Calculated properties

Na2PdF3Cl (Amm2) / DFT-PBEsol / mean atomic volume 16 A^3/atom
Ir2In5 (C2/c) / HSE12s / electronic DOS in a window of about ±0.4 eV centered on the Fermi energy 0.222 states/eV per atom
InRuTaSc (P4mm), at the lattice parameters of ScZrRuIn / SCAN / electronic DOS in a window of about ±0.2 eV centered on the Fermi energy 1.010 states/eV per atom / Fermi velocity averaged over the Fermi surface 2.172 10⁵ m/s
Mo₃TiSe₆Te₂ (Imm2), ε_biax = +2.25% in the (010) plane / MGGAC / electronic DOS in a window of about ±0.4 eV centered on the Fermi energy 0.391 states/eV per atom
Ti3NiS6 (R-3), +0.8% biaxial strain in the (0001) plane / GFN1-xTB (tight binding) (remark: doubtful: it relaxed to a cell whose proportions differ from the given one's by over 8%) / mean atomic volume 17 A^3/atom [observed: unstrained Ti3NiS6 (R-3): volume = 16.95 Å³/atom (diffraction)]
AgRbF₆ (R3̄m) / optB88-vdW (remark: doubtful) / electron band mass 2.97 m_e
Si₂Ge₃C (P3m1) / MACE-MPA-0 (machine-learned potential) / mean atomic volume 19 A^3/atom
TaPt4Se10 (C2/m) / r2SCAN+rVV10 / E_f -0.5 eV atom⁻¹